{"compound": "CsBiS2", "space_group": "R-3m", "method": "r²SCAN+rVV10", "volumetric mass density [g/cc]": 5.61, "decomposition energy (negative if stable) [meV/atom]": -27, "E_coh [eV per atom]": 3.29}
{"compound": "Gd9O3N7", "space_group": "Cm", "method": "PBE", "ΔEf [eV per atom]": -2.0}
{"compound": "cubic NiReF6", "space_group": "Pn-3, #201", "method": "r²SCAN+U", "magnetization M [μB per atom]": 0.1}
{"compound": "orthorhombic Li4Ba3As4", "space_group": "Immm, #71", "method": "r²SCAN", "cell volume per atom [Å³/atom]": 24}
{"compound": "monoclinic Cu2SnS3", "space_group": "C2, #5", "method": "r²SCAN+rVV10", "ΔEf [eV per atom]": -0.4, "expt.": "Cu2SnS3 (phase not stated): formation enthalpy = -263.79 kJ/mol, or -0.45567 eV/atom (298 K, from measured reaction enthalpy plus reference data)"}
{"compound": "hexagonal Sr3MnN3", "space_group": "P6_3/m, #176", "method": "r²SCAN", "cell volume per atom [Å³/atom]": 19}
{"compound": "tetragonal GdRh2Si2", "space_group": "I4/mmm, #139", "method": "r²SCAN+rVV10", "maximum local moment m_max [μ_B]": 7.14, "Js [T]": 0.00, "magnitude of the spin polarization at the Fermi level [%]": 0.0, "FM stabilisation energy against the most favourable competing order [meV per magnetic atom]": -34}
{"compound": "tetragonal Ca2Mn2PdSb4", "space_group": "P4mm, #99", "method": "r²SCAN", "magnetization M [μB per atom]": 0.0}
{"compound": "ErMoB4", "space_group": "Cmmm", "method": "PBE", "remark": "4f levels left out", "theoretical band gap Eg [eV]": 0.0}
{"compound": "RbZnBi", "space_group": "P63/mmc", "method": "r²SCAN", "ΔEf [eV per atom]": -0.4}
{"compound": "orthorhombic TlBr", "space_group": "Cmcm, #63", "method": "PBE", "ΔEf [eV per atom]": -0.9, "expt.": "TlBr (Pm-3m): formation enthalpy = -41.2 kcal/mol (298 K)"}
{"compound": "tetragonal BaYb3O4", "space_group": "I4/mmm, #139", "method": "r²SCAN", "maximum local moment m_max [μ_B]": 0.12}
{"compound": "lambda-LaBO3", "method": "r²SCAN", "theoretical band gap Eg [eV]": 5.2}
{"compound": "tetragonal NaPtGe", "space_group": "I-42m, #121", "method": "r²SCAN", "magnetization M [μB per atom]": 0.0}
{"compound": "tetragonal Rb3SrCo4O8", "space_group": "P-4, #81", "method": "r²SCAN+U", "volumetric mass density [g/cc]": 4.76}
{"compound": "X2-Lu2SiO5", "space_group": "C2/c", "method": "r²SCAN", "magnetization M [μB per atom]": 0.0}
{"compound": "tetragonal Ba2YHO3", "space_group": "P4/nmm, #129", "method": "r²SCAN", "cell volume per atom [Å³/atom]": 19}
{"compound": "MoCoNi", "space_group": "Pnma", "method": "PBEsol", "cell volume per atom [Å³/atom]": 12}
{"compound": "rhombohedral MgGeF6", "space_group": "R-3, #148", "method": "r²SCAN", "cell volume per atom [Å³/atom]": 12}
{"compound": "orthorhombic YCrB4", "space_group": "Cmmm, #65", "system": "NM calculation", "method": "r²SCAN", "theoretical band gap Eg [eV]": 0.0, "expt.": "YCrB4 (phase not stated): band gap = 0.17 eV (300 to 1100 K, from exp(Eg/2kT) fit, resistivity vs temperature)"}
{"compound": "monoclinic Li3SiBO5", "space_group": "P2_1, #4", "method": "r²SCAN", "ΔEf [eV per atom]": -2.6}
{"compound": "MnAsO4", "space_group": "C2/c", "method": "r²SCAN+U", "maximum local moment m_max [μ_B]": 3.32, "Js [T]": 0.66, "FM stabilisation energy against the most favourable competing order [meV per magnetic atom]": 3}
{"compound": "hexagonal Lu3Pt2CuIn3", "space_group": "P-62m, #189", "method": "r²SCAN", "cell volume per atom [Å³/atom]": 20}
{"compound": "cubic FeNi", "space_group": "Pm-3m, #221", "method": "PBE", "maximum local moment m_max [μ_B]": 2.81, "Js [T]": 1.76, "magnitude of the spin polarization at the Fermi level [%]": 79, "FM stabilisation energy against the most favourable competing order [meV per magnetic atom]": 28, "expt.": "FeNi (Fm-3m): saturation magnetisation = 1.6 T (300 K, saturation flux density, quasi-static); FeNi (alloy, Fm-3m): ordered moment = 2.6 μB (for Fe, neutron diffuse scattering)"}